{"formula": "WAu7", "sg": "No. 225", "xc": "mBEEF", "volume [Å³ per atom]": 16.7}
{"formula": "CoRu7", "sg": "No. 225", "xc": "SevenNet-0 (machine-learned potential)", "bulk modulus [GPa]": 271}
{"formula": "Ni5PbAs", "sg": "No. 123", "xc": "PET-OMat-S (machine-learned potential)", "remark": "without LO-TO splitting", "highest zone-center phonon [cm⁻¹]": 283}
{"formula": "Cs2CaZn2Te4", "sg": "No. 12", "xc": "PET-OMat-S (machine-learned potential)", "volume [Å³ per atom]": 37.3}
{"formula": "Ti4NiGaN2", "sg": "No. 187", "case": "uniaxially strained by -1.5% along [1-100], zero transverse strain", "xc": "r²SCAN", "calculated band gap [eV]": 0.00}
{"formula": "ordered W0.5Mo0.5Se0.25Te1.75", "sg": "No. 8", "case": "-1% biaxial strain parallel to (100)", "xc": "PBEsol+DMFT", "largest lasting moment of a d shell in the paramagnet [μB]": 0.071, "largest instantaneous moment of a d shell [μB]": 1.774}
{"formula": "ordered Mg0.5Zn0.5WO4", "sg": "No. 3", "xc": "GGA-PBEsol", "volume [Å³ per atom]": 11.0}
{"formula": "PdSe (palladium monoselenide)", "sg": "No. 194", "experiment": "PdSe (P42/m): density 7.8 g/cm³", "xc": "r²SCAN+rVV10", "density [g/cm³]": 8.478, "mean distance to the nearest neighbour [Å]": 2.632, "lattice constant a [Å]": 3.817, "lattice constant c [Å]": 5.756, "shortest distance from Pd to another atom [Å]": 2.632}
{"formula": "Nb2PtCo3", "sg": "R-3m", "case": "+1% uniaxial strain along [1-100]", "xc": "r²SCAN", "mean transverse strain [%]": -0.294}
{"formula": "Co2FeSi", "sg": "No. 225", "case": "+3% [111] uniaxial strain", "experiment": "unstrained Co2FeSi (L2_1 Heusler, Fm-3m): saturation moment per atom 1.492 μB (5 K, SQUID magnetometry)", "xc": "GGA-PBEsol", "magnetic moment [μB per atom]": 1.31}
{"formula": "C10H4N4S4", "sg": "P21/c", "case": "at 2 GPa", "xc": "HSE06+D3", "remark": "doubtful", "hole mass (harmonic mean over directions) [m_e]": 1.020}
{"formula": "PtNiCu2Al6", "sg": "P3m1", "case": "+1% biaxial strain in the (0001) plane, other dimensions held", "xc": "TM", "density of states within about 0.2 eV of the Fermi level [states/eV per atom]": 0.199}
{"formula": "Y5Ti3N8", "sg": "R-3m", "case": "+0.8% uniaxial strain along [1-100]", "xc": "HSE06", "volume [Å³ per atom]": 12.3}
{"formula": "zircon gadolinium orthovanadate", "xc": "v2-sregTM", "largest spin moment on one atom [μB]": 6.792}
{"formula": "Ca2IrPtO6", "sg": "P-3m1", "case": "on the lattice of Ba2IrPtO6", "xc": "MS-PBEl", "density of states within about 0.2 eV of the Fermi level [states/eV per atom]": 0.661, "spin polarisation near the Fermi level [%]": -68.84, "largest spin moment on one atom [μB]": 0.499}
{"formula": "Ti4Mn2Ir4NiPtAl4", "sg": "No. 121", "case": "in the unit cell of Hf4Mn2Ir4NiPtAl4", "xc": "HSE06", "calculated band gap [eV]": 0.00}
{"formula": "HfCuSn", "sg": "P-62m", "xc": "r²SCAN", "energy relative to the P63mc structure [meV/atom]": 56.90}
{"formula": "Ge6SnSi3C6", "sg": "Pm", "case": "-1% biaxial strain in the (001) plane", "xc": "PET-OMat-S (machine-learned potential)", "volume [Å³ per atom]": 14.1}
{"formula": "In2BiTe", "sg": "No. 123", "xc": "GGA-PBEsol", "bulk modulus [GPa]": 50}
{"formula": "EuHg2", "sg": "No. 191", "xc": "MACE-MPA-0 (machine-learned potential)", "shear modulus (Hill average) [GPa]": 16.93, "Young's modulus (Hill average) [GPa]": 43.94, "Poisson's ratio (Hill average)": 0.297, "longitudinal speed of sound in a polycrystal [km/s]": 2.317, "transverse speed of sound in a polycrystal [km/s]": 1.244, "elastic Debye temperature [K]": 136.2}
{"formula": "Ga2AlB2N5", "sg": "No. 44", "case": "+5.4% [010]/[001] shear strain", "xc": "GGA-PBEsol", "remark": "doubtful", "hole mass (harmonic mean over directions) [m_e]": 0.821}
{"formula": "Li3MgRu4Zn4", "sg": "No. 8", "xc": "OFR2", "density of states within about 0.4 eV of the Fermi level [states/eV per atom]": 0.502}
{"formula": "Ba2UMnO6", "sg": "No. 225", "xc": "MACE-MPA-0 (machine-learned potential)", "shear modulus (Hill average) [GPa]": 41.73, "Young's modulus (Hill average) [GPa]": 111.6, "Poisson's ratio (Hill average)": 0.338, "longitudinal speed of sound in a polycrystal [km/s]": 4.933, "transverse speed of sound in a polycrystal [km/s]": 2.443, "elastic Debye temperature [K]": 325.6}
{"formula": "PbRu2S6", "sg": "No. 162", "case": "at p = 4 GPa", "xc": "r²SCAN", "volume [Å³ per atom]": 18.1}